First-principles data

Compound & Symmetry & Case & Functional & Remark & Result & experiment \\
\hline
Rb$_2$KTlBr$_4$ & P2/m & - & DFT-PBEsol & - & static relative permittivity 8 & - \\
2H-silicon carbide & P6$_3$mc & started as wurtzite & DFT-r2SCAN & - & theoretical minimum direct band gap 4.487 eV & SiC (cubic, F-43m): smallest direct gap 6.0 eV (300 K) \\
rock-salt SrSe & Fm-3m & - & PET-OMAD-S (machine-learned potential) & - & incompressibility 40 GPa & bulk modulus 45.2 GPa (powder) \\
SrSnS$_2$ & Pm & - & DFT-PBEsol & - & lowest zone-centre optic mode frequency (negative when imaginary) 64.76 cm^-1 & - \\
TaRuCo & P63/mmc & -3% uniaxial strain along [0001] & MACE-MPA-0 (machine-learned potential) & - & V/N 14 Å^3/atom & - \\
Cu$_4$Al & C2/m & - & MS2 & doubtful: it includes the strain energy of another functional's geometry & formation energy -0.2 eV atom⁻¹ & - \\
Cs$_2$PtSSe & Imm2 & - & DFT-PBEsol & - & V/N 30 Å^3/atom & - \\
Ga$_2$B$_4$As$_3$Sb$_3$ & P3m1 & - & DFT-r2SCAN & without LO-TO splitting & highest-frequency Γ mode without LO–TO splitting 657 cm^-1 & - \\
Fr$_2$PdPtH$_4$ & Amm2 & - & PET-MAD-S 1.6 (machine-learned potential) & - & formation energy -0.4 eV atom⁻¹ & - \\
PtZr$_3$SSe$_7$ & P3m1 & - & r2SCAN+rVV10 & - & theoretical energy band gap 0.3 eV & - \\
MnAl & P4/mmm & at 15 GPa & rVV10 & doubtful: the cells may differ in a second way, such as a distortion that only some of them made, so their differences needn't come from the stated change & density of states within about 0.2 eV of the Fermi energy 1.053 states/eV per atom; average Fermi velocity 2.763 10⁵ m/s & - \\
RbCuS & I4/mmm & started as I-4m2 & DFT-r2SCAN & - & theoretical density 3.053 g cm⁻³; mean nearest-neighbor separation 2.521 Å; lattice parameter along the a axis 10.89 Å; cell length c 6.644 Å; shortest Cu nearest-neighbor distance 2.131 Å & - \\
Nb3TiCN3 & P4mm & - & DFT-r2SCAN & - & theoretical density 7.459 g cm⁻³; mean nearest-neighbor separation 2.162 Å; lattice parameter along the a axis 3.105 Å; cell length c 8.791 Å; ⟨d$_{NN}$⟩ (Nb site, 6-fold coordination) 2.202 Å & - \\
V$_5$Ag & P2/m & - & HSE12 & - & density of states within about 0.4 eV of the Fermi energy 0.515 states/eV per atom & - \\
manganese carbodiimide & R-3m & - & r2SCAN+rVV10 & - & V/N 11 Å^3/atom & - \\
SrAuAs & P63/mmc & - & AM05 & - & V/N 24 Å^3/atom & - \\
CsRb$_2$NbSe$_3$Te & Cm & +1% uniaxial strain along [010] & PET-OMat-S (machine-learned potential) & without LO-TO splitting & highest-frequency Γ mode without LO–TO splitting 309 cm^-1 & - \\
Tl2SBr6 & Fm-3m & - & PET-OMAD-S (machine-learned potential) & - & Poisson's ratio (Voigt–Reuss–Hill average) 0.302; v$_L$ (polycrystal) 2.348 km s⁻¹; polycrystalline shear wave velocity 1.251 km s⁻¹; Debye temperature Θ$_D$ from the average sound velocity 136.7 K & - \\
La4Rh4PbSi3 & I4mm & - & DFT-HSE06 & - & lowest zone-centre optic mode frequency (negative when imaginary) 75.86 cm^-1 & - \\
VCdBr$_4$ & C2/m & - & rVV10 & - & incompressibility 25 GPa & - \\
barium hexafluoronickelate(IV) & R-3m & - & vdW-DF3-opt2 & - & theoretical minimum direct band gap 1.334 eV & - \\
MgY$_2$ScAs & P4/mmm & - & SevenNet-0 (machine-learned potential) & - & arithmetic mean of the Voigt and Reuss shear moduli 16.57 GPa; polycrystalline Young's modulus (Hill) 44.66 GPa; elastic stiffness c11 111.8 GPa; elastic stiffness c12 15.88 GPa; elastic stiffness c13 14.25 GPa; elastic stiffness c33 128.9 GPa & - \\
HgP$_2$ & P6$_3$/mmc & at 2 GPa & HSE06+D3(BJ) & - & V/N 20 Å^3/atom & - \\
Sr2Mg2SiGe & Pmc21 & - & DFT (LDA) & - & ΔH$_{mix}$ relative to SrMgSi (Pnma) and SrMgGe (Pnma) -0.019 meV per atom & - \\